First-principles data

hexagonal MoRu3 [P6_3/mmc, #194]
functional: r2SCAN+rVV10
cell volume per atom: 13.9 Å3/atom

trigonal Cd2OS [P3m1, #156]
functional: r²SCAN
cell volume per atom: 20.5 Å3/atom

SnHg2Zn2Te5 [R3m]
functional: GGA-PBEsol
cell volume per atom: 33.3 Å3/atom

orthorhombic ordered Mg0.5Zn0.5O [Pmmn, #59], (100) plane strained biaxially by +0.75%
functional: r²SCAN
cell volume per atom: 9.6 Å3/atom

triclinic ordered BeBr1.5Cl0.5 [P1, #1]
functional: r2SCAN+D3(BJ)
cell volume per atom: 25.5 Å3/atom

tetragonal AgAlSe2 [P-4m2, #115], (001) plane strained biaxially by +1.2%
functional: GGA-PBEsol
cell volume per atom: 24.2 Å3/atom
lab value: unstrained AgAlSe2 (I-42d): volume = 23.83 Å³/atom (diffraction)

triclinic Mg2ZnCd3O6 [P1, #1]
functional: r²SCAN
cell volume per atom: 13.9 Å3/atom

hexagonal LuIr [P6_3/mmc, #194], under uniaxial strain of +2.4% in the [0001] direction
functional: HSE12s
cell volume per atom: 21.5 Å3/atom
lab value: unstrained LuIr (Pm-3m): volume = 18.46 Å³/atom (diffraction)

orthorhombic Ag8CuNi [Cmmm, #65], (001) plane strained biaxially by -1.5%
functional: GGA-PBEsol
cell volume per atom: 15.3 Å3/atom

cubic LaAg5 [F-43m, #216]
functional: GGA-PBEsol
cell volume per atom: 19.7 Å3/atom

tetragonal ZnTi [P4/nmm, #129]
functional: PET-OMAD-S (machine-learned potential)
cell volume per atom: 15.1 Å3/atom

tetragonal AgIn2AsS2 [I-4m2, #119], external pressure of 4 GPa
functional: r2SCAN+rVV10
cell volume per atom: 24.1 Å3/atom

monoclinic PbGe2F6 [C2/m, #12]
functional: r²SCAN
cell volume per atom: 16.9 Å3/atom

trigonal CsCu3S2 [P-3m1, #164]
functional: r²SCAN
cell volume per atom: 27.3 Å3/atom

In2Ga2S3Se [R3m], -1% biaxial strain in the (0001) plane
functional: HSE06+D3(BJ)
cell volume per atom: 23.5 Å3/atom

cubic ordered Ba0.5Sr0.5Ga2 [F-43m, #216]
functional: r2SCAN+D3(BJ)
cell volume per atom: 23.4 Å3/atom